First-principles data

At the RPBE ΔSCF on r2SCAN+rVV10 geometries level, an O atom (bonded to H and P; one of 2 alike) of gaseous butylphosphonic acid (BuPO3H2) (free gas-phase molecule) shows a core-level O 1s binding energy (from the vacuum level, calibrated to one measured line) of 539.29 eV and a core-level O 1s binding-energy shift (relative to O bonded to 2 H in gaseous H2O) of -0.61 eV.

According to DFT (r2SCAN), cubic Laves phase HfNi2 has a lattice constant a of 6.864 Å. Measurements on it find a = 6.906 Å (diffraction).

According to DFT (r2SCAN), P_In in bixbyite In2O3 (most stable geometry for each charge state) (remark: not checked against measurements) has a lowest principal value of the elastic dipole (positive if it expands the crystal) (charge +2, Fermi level at the valence band top) of -6.2 eV, a middle principal value of the elastic dipole (positive if it expands the crystal) (charge +2, Fermi level at the valence band top) of -5.2 eV and a highest principal value of the elastic dipole (positive if it expands the crystal) (charge +2, Fermi level at the valence band top) of 2.6 eV.

According to RPBE//rev-vdW-DF2, the dissociation of adsorbed PO into adsorbed O and P on Si-terminated NbSi2(10-12) (remark: not checked against measurements; the surface itself rearranges) has a reaction energy (each species adsorbed separately) of -1.55 eV.

At the a collision-limit estimate on ωB97M(2)//PBE0-D3(BJ) level, the gas-phase reaction Co(thd)2 → Co(thd) + thd (thd: 2,2,6,6-tetramethyl-3,5-heptanedionato) (remark: not checked against measurements) shows a log10 of an upper bound on the high-pressure rate constant in s⁻¹ (200 °C) of -26.6, a log10 of an upper bound on the high-pressure rate constant in s⁻¹ (300 °C) of -18.1 and a log10 of an upper bound on the high-pressure rate constant in s⁻¹ (400 °C) of -12.2.

At the r2SCAN+rVV10 level, the reaction O-GaCl2* + H2O → O-GaCl(OH)* + HCl (co-reactant's ligand exchange; following O-H* + GaCl3 → O-GaCl2* + HCl; the grafted Ga is bonded to one O and one OH of the surface) on non-crystalline InGaZnO4 bearing 6.9 surface OH groups per nm² (1.16 nm² supercell) (remark: one patch of a glass that a learned potential made; so low a frequency is only rough) shows a lower bound on the transition state's imaginary frequency of 150 cm-1.

According to scalar-relativistic r2SCAN, a pair of neutral Ca and Zr atoms in vacuum (lowest-energy electronic state found) has an energy of the next electron configuration found above the lowest (2.2 Å apart) of 0.41 eV, an energy of the next electron configuration found above the lowest (2.4 Å apart) of 0.39 eV and an energy of the next electron configuration found above the lowest (2.6 Å apart) of 0.33 eV.

According to ωB97M-V//ωB97X-D3(BJ), the breakup of the free negative ion VOF⁻ into VO and F⁻ fragments (remark: not checked against measurements) has a dissociation energy at 0 K of 3.96 eV.

According to rev-vdW-DF2, H atom adsorbed on Ru(0001) at a CO precoverage of 7.5 nm⁻² (surface cell area 1.59 nm²) has a shortest bond from adsorbate H to surface Ru of 1.85 Å.

At the harmonic transition-state theory on r2SCAN+rVV10//rev-vdW-DF2 level, Ti(C2H5)Cl3(a) → Ti(C2H4)Cl3(a) + H(a) on the Al-terminated (110) face of Al3Ti (remark: the same calculation in rev-vdW-DF2 missed its lab check on barriers; may include the slab's own magnetism; the program warned about an electronic state; further bonds break past the saddle) shows a log10 of the forward rate constant in s⁻¹ (200 °C) of 4.6, a log10 of the forward rate constant in s⁻¹ (300 °C) of 6.1, a log10 of the forward rate constant in s⁻¹ (400 °C) of 7.2 and a log10 of the backward rate constant in s⁻¹ (300 °C, per site at unit coverages) of 8.8.

At the transition-state theory on r2SCAN+rVV10 (no better than guessing on published processes) level, the initial uptake of HfI4 with no inhibitor on TiN(111) having a complete layer of O at the next N positions with H on one O in three, as against amorphous SiO2 with 4.1 OH/nm² (at 10 Pa precursor) (remark: this method missed its lab check on sticking probabilities; first steps on ideal surfaces, not a film's selectivity; one patch of a glass that a learned potential made; the reference surface relaxed to a lower form; the slab has a lower form; this approach missed its lab check on selectivity) shows a log10 of the uptake rate on oxidised TiN over that on SiO2 (150 °C) of 0.0, a log10 of the uptake rate on oxidised TiN over that on SiO2 (250 °C) of 0.0 and a log10 of the uptake rate on oxidised TiN over that on SiO2 (350 °C) of -0.2.

According to a collision-limit estimate on r2SCAN-D4//PBE0-D3(BJ) with Lindemann falloff, the gas-phase reaction SiI3CH3 → SiI2CH3 + I (remark: not checked against measurements) has a log10 of an upper bound on the rate constant in s⁻¹ (300 °C, in 100 Pa of N2) of -7.8.

At the r2SCAN-D4//rev-vdW-DF2 level, solid Ta2(OiPr)8(OMe)2 (P-1 molecular crystal with 1 formula unit in the primitive unit cell) (remark: the same calculation in rev-vdW-DF2 missed its lab check on differences between like compounds; melting and decomposition are ignored; this method overstates metal-organics' vapor pressures, on average over tenfold; a very soft mode may overstate the entropy and pressure) shows a log10 of the vapor pressure in Pa (25 °C) of -2.4, a log10 of the vapor pressure in Pa (100 °C) of 2.0, a log10 of the vapor pressure in Pa (150 °C) of 4.1, a log10 of the vapor pressure in Pa (200 °C) of 5.8 and a sublimation temperature at a vapor pressure of 1 Torr of 376 K.

At the RPBE on r2SCAN+rVV10 geometries level, Fe adatom on a free-standing 1H-WS2 monolayer with a nearest-neighbour S divacancy in the top layer (remark: not checked against measurements) shows a barrier to pass through the sheet from where it lands (from above) of 3.71 eV and a barrier to pass through the sheet from where it lands (from below) of 1.95 eV.

According to hybrid DFT (HSE06), Sc-doped polar orthorhombic Hf0.5Zr0.5O2 (Pca2₁) with Sc on 18.8% of cation sites and charge-compensating vacancies on 4.69% of O sites (zero stress, one Hf13Zr13Sc6O61 special quasirandom structure (SQS)) (remark: not checked against measurements; the polar phase is strongly distorted; a more distorted form of the stress-free polar phase is lower) has a mean optical permittivity of 4.43.

According to r2SCAN+rVV10, tricarbonyl(trimethylenemethane)ruthenium adsorbed on a full inhibitor layer of 1-hexyne (bound by BuCCH → C6H9* + ½ H2; 6.1 per nm²) on Cu(111) (clean surface) (1.48 nm² supercell) (remark: not checked against measurements) has a molecular adsorption energy (negative if bound) of -0.31 eV.

According to LC-ωPBE-D3(BJ)/SMD//B3LYP-D4, In–O bond cleavage in In(OH)F(H2O)-OIn(OH)2(H2O) (a cluster model of In2O3) by HF2⁻ in aqueous solution (plus 3 explicit H2O, etchant conc. 1 M, route beginning with attachment of the incoming group to the metal) (remark: this method missed its lab check; the change with temperature is unreliable; rough, as its top isn't a saddle; the metal has fewer neighbors than in many solids, so may react far more easily than its film; the metal may hold too few waters; ωB97M-V's barriers on metals are below measured ones; forms with a further bridge, which can be much lower, were left out) has a log10 of the Eyring rate per bond in s⁻¹ (80 °C, 1 mol/L of etchant) of 6.6.

According to rev-vdW-DF2, gaseous Zr(C8H16NO)4 (C8H16NO has SMILES CC(C)N=C([O-])C(C)(C)C) (from the crystal with space group Cc, 2 formula units per primitive cell) has a dipole moment of 0.01 D, a lowest harmonic wavenumber of 18 cm-1, a mean Zr-O bond length of 2.211 Å and a mean Zr-N bond length of 2.315 Å.

According to LAK on r2SCAN geometries, an O atom (bonded to 1 Ga and 2 Zn; 2.98 Å from the defect) at an O vacancy holding one H (charge +1; as H on metal; the missing O was bonded to 1 Ga and 3 Zn; nearest metals Zn at 1.8 Å, Zn at 1.9 Å, Zn at 2.3 Å, Ga at 2.8 Å and Zn at 3.3 Å) in non-crystalline In–Ga–Zn oxide with [In]:[Ga]:[Zn] = 1:3:6 (remark: such values missed their lab check; a learned potential made the glass) has a quadrupole coupling C_Q of ¹⁷O of 5.51 MHz.

At the HSE06 (relaxed in HSE06) + transition-state theory with r2SCAN prefactors level, H interstitial in amorphous In-Ga-Zn-O (In:Ga:Zn = 2:1:2) (sample #2, 161 atoms) (remark: a learned potential made the glass; the activation energy is too high, to judge by measurements) shows an activation energy of the defect's diffusivity (charge +1, 100 to 400 °C) of 1.52 eV and a log10 of the diffusivity's Arrhenius prefactor in cm²/s (charge +1, 100 to 400 °C) of -0.7.

At the RPBE level, Mo_Al-V_Al pair in cubic AlMo3 (space group #223) (remark: the same calculation in r2SCAN missed its lab check on diffusion in compounds) shows a migration barrier of 3.47 eV and an activation energy of diffusion, formation plus migration (stoichiometric crystal at 300 °C) of 7.61 eV.

According to RPBE on rescaled rev-vdW-DF2 geometries, a single Hf_Ir defect on a site 0.7 Å under the stepped (211) surface of Ir (remark: the same calculation in rev-vdW-DF2 missed its lab check on pure metals) has a substitution energy (Hf taken from solid Hf, Ir returned to solid Ir) of -2.85 eV and a segregation energy (from the like site 4.6 Å deep, negative if this site is favored) of -0.71 eV.

At the r2SCAN ΔSCF on r2SCAN+rVV10 geometries level, a C atom (in C4H9S; bonded to 3 H and C) of reacted BuSH (split into C4H9S (on Co) and H (on Co)) on bare Co(0001) slab (1.19 nm⁻² coverage) (remark: not checked against measurements; other products may be lower) shows an initial-state part of the C 1s shift (relative to C bonded to 3 H and C in gaseous BuSH, after adding the adsorbate-free surface's work function) of 0.71 eV.

At the RPBE//rev-vdW-DF2 level, P/PtSi(011), Si-terminated, axes b < a < c (surface cell area 1.58 nm²) (remark: not checked against measurements; the surface itself rearranges) shows a mean formation energy per adsorbate (12.7 per nm², against PH3(g) and H2(g)) of 0.01 eV and a mean formation energy per adsorbate (15.2 per nm², against PH3(g) and H2(g)) of 0.14 eV.